Calculated properties

We ran the RPA on the volume (on PBEsol's orbitals) on Na2S4O6·2H2O (C2) and found that its RPA equilibrium volume is 13.35 A^3/atom.
When CsAg (Pm-3m) is calculated with the RPA on the volume (on r²SCAN's orbitals), the RPA equilibrium volume is 42.51 A^3/atom.
When Sc2BiTe (P63/mmc) is calculated with the RPA on the volume (on r²SCAN's orbitals), the RPA equilibrium volume is 26.06 A^3/atom.
We ran the RPA on the volume (on r²SCAN's orbitals) on Sr2Th4H13 (Pmm2) and found that its RPA equilibrium volume is 13.21 A^3/atom.
We ran the RPA on the volume (on r²SCAN's orbitals) on MgB12H9 (C2/m) and found that its RPA equilibrium volume is 9.01 A^3/atom.
When BaYAuSe3 (Cmcm) is calculated with the RPA on the volume (on r²SCAN's orbitals), the RPA equilibrium volume is 26.42 A^3/atom.
When SrTh2H6 (P-3m1) is calculated with the RPA on the volume (on r²SCAN's orbitals), the RPA equilibrium volume is 14.03 A^3/atom.
When CaCo2AlSi2 (Cmmm) is calculated with the RPA on the volume (on r²SCAN's orbitals), the RPA equilibrium volume is 15.03 A^3/atom.
When MgReN3 (Cc) is calculated with the RPA on the volume (on r²SCAN's orbitals), the RPA equilibrium volume is 16.83 A^3/atom.
We ran the RPA on the volume (on r²SCAN's orbitals) on YBe[BO3(OH)](OH) (P21) and found that its RPA equilibrium volume is 8.29 A^3/atom.
When Cs2SbH (I4mm) is calculated with the RPA on the volume (on r²SCAN's orbitals), the RPA equilibrium volume is 46.14 A^3/atom.
When rock-salt ThC (Fm-3m) is calculated with the RPA on the volume (on r²SCAN's orbitals), the RPA equilibrium volume is 19.33 A^3/atom.
We ran the RPA on the volume (on r²SCAN's orbitals) on Cs2SnI4Cl2 (C2/m) and found that its RPA equilibrium volume is 39.69 A^3/atom.
We ran the RPA on the volume (on r²SCAN's orbitals) on K2C2N8·2H2O (P21/c) and found that its RPA equilibrium volume is 11.76 A^3/atom.
We ran the RPA on the volume (on r²SCAN's orbitals) on AlPO4 (P-4n2) and found that its RPA equilibrium volume is 16.37 A^3/atom. As measured, AlPO4 (P3121) has a volume of 12.89 Å³/atom (diffraction).
When TiMo3B8 (R3m) is calculated with the RPA on the volume (on r²SCAN's orbitals), the RPA equilibrium volume is 8.88 A^3/atom.